Simulation summary

Calculations on hafnium silicate (HfSiO4) in Imm2, #44 with HSEsol yield a computed E_gap of 6.43 eV. Experimentally, HfSiO4 (amorphous) has a band gap of 6.0 eV.

With GW (G₀W₀@PBE), we obtain for ordered In0.5Al0.5P in P-4m2, #115 ([001] axis strained uniaxially by -2%) a computed E_gap of 2.28 eV. In experiments on In0.5Al0.5P (alloy, F-43m), the smallest direct gap is 2.69 eV (film, 5 K).

With PBEsol, we obtain for Ge7SeTe6 in R3 a computed E_gap of 0.42 eV.

With PBEsol, we obtain for strontium nitride iodide (Sr2NI) in R-3m, #166 a computed E_gap of 1.84 eV.

Calculations on magnesium aluminate (MgAl2O4) in Imma, #74 (with the lattice vectors of MgGa2O4) with mBJ yield a computed E_gap of 5.87 eV.

With HSE06, we obtain for InTaAs2Cl2 in Pm, #6 (-1.6% (001) biaxial strain) a computed E_gap of 0.00 eV.

Calculations on HfWC2 in Pmm2 (on the lattice of TaWC2) with PBE yield a computed E_gap of 0.00 eV.

Calculations on Pb2PTaO6 in Amm2, #38 with r2SCAN yield a computed E_gap of 0.87 eV.

With HSE06, we obtain for CuGaSiO4 in Cc (+1% biaxial strain in the (001) plane) a computed E_gap of 1.86 eV.

Calculations on BaCdOS in R3m, #160 (with the lattice vectors of BaSrOS) with HSE06@PBE yield a computed E_gap of 2.41 eV.

With PBE, we obtain for a sheet of AuCuO4Br2 a computed E_gap of 0.73 eV.

Calculations on ordered Sc0.4In0.4Al0.2N in C2/m, #12 (uniaxial [010] strain of +1.5%, laterally clamped) with SCAN yield a computed E_gap of 1.96 eV.

With PBEsol, we obtain for SiGe3 in P3m1 (+2% biaxial strain in the (0001) plane) a computed E_gap of 0.00 eV.

With WC, we obtain for sulvanite-type copper vanadium telluride in P-43m, #215 a computed E_gap of 0.51 eV.

With MS2, we obtain for indium fluoride (InF3) in Fm-3m, #225 (with the lattice vectors of BiF3) a computed E_gap of 0.00 eV. Measurements on unstrained InF3 (R-3c) find a band gap of 8.2 eV.

With vdW-DF, we obtain for Ta3Cr3N4 in P4mm, #99 (remark: doubtful) a computed E_gap of 0.00 eV.

With PW91, we obtain for Ta3Si5 in P4/mmm, #123 (at 5 gigapascals) a computed E_gap of 0.00 eV.

Calculations on rock-salt rubidium bromide (at 3 gigapascals) with GW (G₀W₀@PBE) yield a computed E_gap of 7.02 eV. In experiments on RbBr (rocksalt, Fm-3m) at ambient pressure, the band gap is 7.4 eV.

With optB88-vdW, we obtain for Hf2TiNiSi4 in Pm, #6 a computed E_gap of 0.00 eV.

With HSE06, we obtain for H4MnO2BrCl in Cm, #8 (uniaxial [010] strain of +1.5%, laterally clamped) a computed E_gap of 4.60 eV.

Calculations on SrPbZr2O6 in Pmm2, #25 with r2SCAN yield a computed E_gap of 3.77 eV.

With mBJ, we obtain for tetragonal hafnium oxide a computed E_gap of 6.33 eV. Experiment gives HfO2 (phase not stated) a band gap of 5.8 eV (approximate).

Calculations on an ultrathin sheet of InGe2SbS5 (under an in-plane biaxial strain of +3.6%) with GLLB-SC yield a computed E_gap of 1.30 eV.

With PBE, we obtain for SnSi3CGe3 in Pmm2, #25 a computed E_gap of 0.00 eV.